Calculated properties

Calculations on Ti3Ga (space group Cmcm) with PET-OMat-S (machine-learned potential) yield a V/N of 16.4 Å³/atom. When Ti3Ga (P63/mmc) is measured, the volume is 16.54 Å³/atom (diffraction).